DFT results

When D022 Pd3Ta is calculated with DFT (PBE), the atomic volume is 15.5 A^3/atom. Measurements on Pd3Ta (I4/mmm) find a volume of 15.01 Å³/atom (diffraction). When Rb4Ge(P2Se6)2 [Pca21] is calculated with HSE06+D3, the atomic volume is 28.2 A^3/atom. As measured, it has a volume of 30.18 Å³/atom (293 K, diffraction). When Ag2KSbS3 [#2] is calculated with r²SCANh, the atomic volume is 25.1 A^3/atom. When it is measured, the volume is 24.70 Å³/atom (293 K, diffraction). We ran RPBE on filled skutterudite Ru4LaP12 and found that its atomic volume is 15.9 A^3/atom. When Cs4GeP4Se12 [#29] is calculated with optB88-vdW, the atomic volume is 32.0 A^3/atom. When it is measured, the volume is 32.01 Å³/atom (293 K, diffraction). When GdFe3B4O12 [#155] is calculated with PBE0, the atomic volume is 10.0 A^3/atom. Experimentally, it has a volume of 9.87 Å³/atom (297 K, diffraction). When alpha-CdSO4 [Pmn21] is calculated with hybrid DFT (HSE06), the atomic volume is 12.6 A^3/atom. As measured, it has a volume of 12.12 Å³/atom (diffraction). We ran revPBE on CrB-type PdZr and found that its atomic volume is 19.6 A^3/atom. We ran revPBE+D3 on monoclinic CuF2 and found that its atomic volume is 12.2 A^3/atom. Experiment gives it a volume of 11.45 Å³/atom (diffraction). We ran vdW-DF3-opt2 on Hg3AsS4Br [#186] and found that its atomic volume is 25.1 A^3/atom. When CsSCN [Pnma] is calculated with PBE+D3, the atomic volume is 26.6 A^3/atom. Measurements on CsSCN (Pnma) find a volume of 26.31 Å³/atom (diffraction). We ran DFT (r2SCAN) on B20 CrSi and found that its atomic volume is 12.3 A^3/atom. As measured, CrSi (P213) has a volume of 12.33 Å³/atom (diffraction). When cubanite (Fe2CuS3) is calculated with PBE+D3 (remark: D3 may have made this false), the atomic volume is 17.1 A^3/atom. As measured, Fe2CuS3 (Pnma) has a volume of 18.68 Å³/atom (diffraction). When B2 AgMg is calculated with vdW-DF-cx, the atomic volume is 17.9 A^3/atom. In experiments on it, the volume is 18.00 Å³/atom (diffraction). When C40 CrSi2 [#180] is calculated with BLYP, the atomic volume is 12.4 A^3/atom. When CrSi2 (P6222) is measured, the volume is 12.02 Å³/atom (diffraction). We ran vdW-DF-cx on Re2P [Pnma] and found that its atomic volume is 13.6 A^3/atom. As measured, it has a volume of 13.62 Å³/atom (diffraction).